| compound | symmetry | system | method | remark | result | expt. |
|---|---|---|---|---|---|---|
| stolzite (PbWO₄) | - | - | r2SCAN | - | volume 15.1 A^3/atom | volume = 14.89 Å³/atom (diffraction) |
| Pb₄Ti₂Sb₂O₁₃ | Imm2, No. 44 | V_{Sb}⁰ defect, calculated in a cell of 42 atoms | AM05 | doubtful: the moment doesn't fit the electron count, so bands are partly filled on this k-mesh | calculated maximum bandgap in the neighbourhood of the Fermi energy 1.002 eV; calculated ε(lowest unoccupied) − ε(highest occupied) 0.000 eV | - |
| Mg2ZnCl6 | C2/m | sheet, 2 layers | MACE-MPA-0+D3(BJ) (machine-learned potential) | - | energy of cleavage 0.23 J/m^2 | - |
| WMoSeTe3 | C2/m | - | PW91 | - | hole effective mass m_h* harmonically averaged over directions 1.831 m0 | - |